We ran DFT-HSE06 on Ba5Ta4O15 (P-3m1) and found that its calculated band gap is 4.5 eV. Experimentally, it has a band gap of 4.5 eV (powder, diffuse reflectance).

We ran HSE06+D3 on ordered Hg0.5Cd0.5O (C2/m, no. 12) and found that its calculated band gap is 2.1 eV.